Calculated properties

| Formula | Space group | System | Method | Remark | Result | observed |
|---|---|---|---|---|---|---|
| Zn3Cu2O4Cl2 | I4/mmm | - | LDA | - | energy of formation -0.99 eV per atom | - |
| BaMgTe4 | P21/c | - | PBEsol | - | bulk modulus 31 GPa | - |
| Ti3ZrO8 | Pm | - | rigid-ion Morse (force field) | - | volume 17.8 Å³ per atom | - |
| Ga<sub>3</sub>PAs<sub>2</sub> | P6<sub>3</sub>mc | biaxial ε<sub>∥</sub> = -0.8%, (10-10) plane | PBE | - | hole mass (harmonic mean over directions) 0.108 m_e; energy relative to the unstrained cell 1.391 meV/atom; mean in-plane stress, positive in tension -1.209 GPa | - |
| sodium lithium chromium oxide (NaLiCrO<sub>4</sub>) | Cmcm | - | HSE06 | - | computed band gap 3.96 eV | - |
| hcp Ag | P63/mmc | -1.5% biaxial strain in the (0001) plane | SCC-DFTB (tight binding) | - | lowest optical phonon at the zone centre (negative if imaginary) 38.99 cm⁻¹ | - |
| NiHgF3 | Pm-3m | spins alternating (001) planes | PBEsol | doubtful | density of states within about 0.4 eV of the Fermi level 0.514 states/eV per atom | - |
| ferroelectric orthorhombic ZrO<sub>2</sub> | - | biaxial ε<sub>∥</sub> = +3%, (100) plane | PET-MAD-S 1.6+D3(BJ) (machine-learned potential) | - | volume 11.7 Å³ per atom | unstrained ZrO2 (Pca21): volume 11.28 Å³/atom (diffraction) |